First-principles data

- ordered Mg0.5Hg0.25Zn0.25Se (I-42m, tetragonal): r2SCAN+rVV10 volume 25.7 Å^3/atom
- ScO2 (C2/m): DFT-r2SCAN volume 10.5 Å^3/atom
- Cu2SnBr6 (R-3, rhombohedral): DFT-HSE06 volume 31.5 Å^3/atom
- MgS (F-43m): DFT-HSE06 volume 22.7 Å^3/atom; vs observed: MgS (Fm-3m): volume 17.61 Å³/atom (diffraction)
- PbGa2I6 (R3, rhombohedral): DFT-HSE06 volume 48.9 Å^3/atom
- KPd5 (P6/mmm): DFT-r2SCAN volume 18.6 Å^3/atom
- MgBe2Se3 (Cc, monoclinic): DFT-r2SCAN volume 19.9 Å^3/atom
- RaMgF4 (Cmcm, orthorhombic): r2SCAN+rVV10 volume 14.6 Å^3/atom
- TlPrTe2 (R-3m, rhombohedral): DFT-r2SCAN volume 37.3 Å^3/atom
- TaNbB (Cmcm, orthorhombic): r2SCAN+rVV10 volume 13.6 Å^3/atom
- LaMg4Tl2 (Pnnm, orthorhombic), nonmagnetic calculation: DFT-r2SCAN volume 25.2 Å^3/atom
- Cu2ZnO4 (I41/a): r2SCAN+U volume 9.7 Å^3/atom
- Zr2CuGeSi3 (Cmcm, orthorhombic): DFT-r2SCAN volume 16.3 Å^3/atom
- ScAu2In (Fm-3m): DFT-r2SCAN volume 19.1 Å^3/atom; vs observed: volume 18.73 Å³/atom (diffraction)
- Ge2MoO6 (C2/c): r2SCAN+U+rVV10 volume 13.0 Å^3/atom
- Ti2In2N (P-3m1, trigonal): DFT-r2SCAN volume 16.4 Å^3/atom
- Ba2Au17 (R-3m, rhombohedral): DFT-r2SCAN volume 20.4 Å^3/atom
- Sc3MgRu4 (Im-3m, cubic): DFT-r2SCAN volume 16.0 Å^3/atom
- Ho10Pb4C3 (I4/mmm, tetragonal): DFT-r2SCAN volume 24.2 Å^3/atom
- Dy2GeO5 (C2/c): r2SCAN+rVV10 volume 13.7 Å^3/atom
- TiNiSi-type ScRuSi: DFT-r2SCAN volume 15.9 Å^3/atom
- forsterite (Mg2SiO4) (Pnma, orthorhombic): r2SCANh volume 10.2 Å^3/atom; vs observed: volume 10.31 Å³/atom (77 K, diffraction)
- beta-Y2Si2O7 (C2/m): DFT-r2SCAN volume 13.0 Å^3/atom; vs observed: volume 12.91 Å³/atom (100 K, diffraction)
- LaWN3 (R3c): r2SCAN+rVV10 volume 12.8 Å^3/atom